Computed values

orthorhombic gallium orthoarsenate (space group Cmcm)
functional: HSE06 hybrid DFT
ΔHf: -1.52 eV/atom
measured: GaAsO4 (P3121): formation enthalpy = -1.739 eV/atom (298 K)

monoclinic TlGeI₂Cl (space group Cm)
functional: r2SCAN with spin-orbit coupling
r2SCAN spin splitting at the valence band maximum: 2 meV
r2SCAN-calculated Rashba SOC parameter α of the VB edge: 0.28 eV Å
uniaxial share of the spin texture around the valence band maximum, calculated with r2SCAN: 57 %
overall proportion of VBM spin polarization along one axis from r2SCAN: 57 %
conduction-band-edge spin splitting calculated with r²SCAN: 54 meV

rhombohedral CuGePSe (space group R3m)
functional: r2SCAN meta-GGA
electrical resistivity at 300 K: 66.5 micro-ohm cm

Li2SnGeO4 (space group C2)
functional: r2SCAN meta-GGA
ε∞: 4.18
min. optical phonon freq. (Γ point): -58 cm-1
highest phonon frequency at Γ with the non-analytical term correction: 798 cm-1

LiZnB3C3 (space group C2/m)
functional: HSE06 hybrid DFT
computed band-gap energy: 0.30 eV

orthorhombic AgScS₂ (space group Cmmm)
functional: r2SCAN meta-GGA
crystallographic density Dx: 4.64 g/cm³
crystal binding energy relative to isolated atoms: 4.53 eV/atom
DOS at the Fermi level: 0.079 per eV per atom

trigonal niobium subcarbide (space group P3̄m1)
functional: r2SCAN meta-GGA
width of the energy window where the principal components of Re ε differ in sign: 0.00 eV
CIELAB chroma C*ab: 2
lightness L*: 77
CIELAB a*: 0.00
b* value: 2
plasma energy (minimum over polarisation directions): 3.09 eV

ThHg2 (space group P63/mmc)
functional: r2SCAN meta-GGA
volume per atom: 25.9 Å³/atom
measured: volume = 25.12 Å³/atom (diffraction)

HfZrCu (space group Fmmm)
functional: r2SCAN meta-GGA
remark: the magnetic order is undecided
net magnetic moment μ: 0.05 μ_B/atom

trigonal BaSrNH (space group P3m1)
functional: r2SCAN meta-GGA
electronic dielectric permittivity εel (r2SCAN meta-GGA): 5.73

tetragonal beryllium metaphosphate (space group I4̄2m)
functional: r2SCAN, of the electrons alone, at long wavelengths
refractive index anisotropy (Δn): 0.014
RI: 1.435

Y5PtTe4 (space group C2/m)
functional: r2SCAN+rVV10
ΔHf: -1.55 eV/atom

cubic indium(I) iodide (space group Pm3̄m)
functional: r2SCAN+rVV10
crystallographic density Dx: 5.57 g/cm³
E_hull (compound itself excluded from the hull): 60 meV per atom
crystal binding energy relative to isolated atoms: 2.51 eV/atom
measured: InI (Cmcm): cohesive energy = 2.35 eV per atom; InI (orthorhombic, Cmcm): density = 5.31 g/cm³ (298 K)

monoclinic Cs₄(N₃)(OCN)₃ (space group Pm)
functional: r2SCAN+rVV10
ΔHf: -0.91 eV/atom

monoclinic ZnBeSe₂ (space group Cm)
functional: HSE06 hybrid DFT
net magnetic moment μ: 0.00 μ_B/atom

monoclinic InGa₂Se₃ (space group Cm)
functional: HSE06 hybrid DFT
computed band-gap energy: 1.51 eV

pyrochlore silver antimonate
functional: r2SCAN meta-GGA
volume per atom: 13.6 Å³/atom
measured: volume = 13.44 Å³/atom (298 K, diffraction)

B3 magnesium sulphide
functional: PBEsol, Reuss's bound at 300 K
Reuss-averaged bulk modulus at 300 K (PBEsol): 56.3 GPa
measured: MgS (Fm-3m): bulk modulus = 78.9 GPa (powder, high-pressure equation of state)

hexagonal Zr₄B₂SbTe (space group P6̄m2)
functional: r2SCAN+rVV10
net magnetic moment μ: 0.00 μ_B/atom

monoclinic Li₇Sn₃ (space group P2₁/m)
functional: r2SCAN meta-GGA
volume per atom: 18.2 Å³/atom
measured: volume = 18.36 Å³/atom (diffraction)

BiMg3Br3 (space group Pm-3m)
functional: r2SCAN+rVV10
crystallographic density Dx: 4.68 g/cm³
E_hull (compound itself excluded from the hull): 113 meV per atom
crystal binding energy relative to isolated atoms: 2.87 eV/atom

LiNbOF4 (space group C2)
functional: GW (G0W0 from r2SCAN)
computed band-gap energy: 7.95 eV

Au5Cd8 (space group I-43m)
functional: r2SCAN meta-GGA
net magnetic moment μ: 0.00 μ_B/atom

MgHg2MnTe4 (space group I-42m)
functional: r2SCAN+rVV10
crystallographic density Dx: 6.15 g/cm³
E_hull (compound itself excluded from the hull): 16 meV per atom
crystal binding energy relative to isolated atoms: 2.56 eV/atom